As measured, Au (Fm-3m) has a volume of 16.96 Å³/atom (diffraction). According to PET-OMat-S (machine-learned potential), Au (space group Fm-3m) has an average volume per atom of 18 Å^3/atom.
Experimentally, unstrained Hf2SSe3 (alloy, P-3m1) has a band gap of 1.35 eV (300 K, optical absorption edge). According to HSE06, Hf2SSe3 (space group P3m1, no. 156) (under -2% of biaxial strain in the (0001) plane) has a calculated maximum gap around the Fermi energy of 0.593 eV and a calculated E_LUMO − E_HOMO of 0.593 eV.
At the PBEsol level, the (010) surface plane of zirconium germanate (ZrGeO4) (space group Cmmm, no. 65) (10.0 Å film) shows an E_vac − E_VBM of 7.0 eV.
At the PBEsol level, IrPtSi2 (space group Pmn21) shows a formation energy per atom of -0.8 eV per atom.
According to PBEsol, the (110) surface of TiNbCu2 (space group P4mm) (4.4 Å film) has a density of states N(E) averaged over approximately EF ± 0.2 eV of 1.184 states/eV per atom.
According to PET-OMAD-S (machine-learned potential), Li2ScAg2 (110) (space group C2/m, no. 12) (3.5 Å film) has a surface formation energy of 1.1 J/m2.
According to PBE, AlBN2 (space group R3m, no. 160) has a calculated minimum vertical band gap of 3.955 eV.
According to MACE-MPA-0 (machine-learned potential), TaW2CN2 (space group Amm2) has an average volume per atom of 10 Å^3/atom.
According to PBEsol, Sb substituting for S in Pb3S2Se (space group P-3m1) (1 in 8) (remark: doubtful) has a ΔE_sub of 1.9 eV.
According to PET-OMat-S (machine-learned potential), CuNiAl (space group I4mm) has a formation energy per atom of -0.3 eV per atom.
At the PBEsol level, La2GaAlO6 (100) (space group I4/m, no. 87) (10.8 Å film) shows an E_vac − E_VBM of 6.2 eV.
At the PBE level, a cadmium substitutional on aluminum (CdAl) in ScAlN2 (space group Cm, no. 8) (under +1.5% of biaxial strain in the (10-10) plane ({211} on the underlying cubic axes), 1 in 9) shows a net spin magnetisation per cell of 1 μB and a max. atomic spin moment ms of 0.263 μB.
As measured, TiO2 (P42/mnm) has an ionisation energy of 7.36 eV (single crystal, (001) face, photoelectron spectroscopy). According to PBEsol, the (001) surface plane of titanium dioxide (TiO2) (space group Pnma, no. 62) (4.5 Å film) has an E_vac − E_VBM of 6.4 eV.
At the PET-MAD-S 1.6 (machine-learned potential) level, a neutral aluminum vacancy defect (VAl) in B2 cobalt aluminide (space group Pm-3m, no. 221) (32-atom cell, Al-rich) shows an E_form of 3.3 eV.
At the PBE level, TiMoN (space group I-4m2, no. 119) shows an average volume per atom of 12 Å^3/atom.
According to PBE, Sr2ZrTiO6 (space group Fm-3m, no. 225) has a mean electronic dielectric constant ε∞ of 5.305, a n_avg (long-wavelength limit, mean over directions) of 2.303 and a double refraction (ne − no) of 0.000.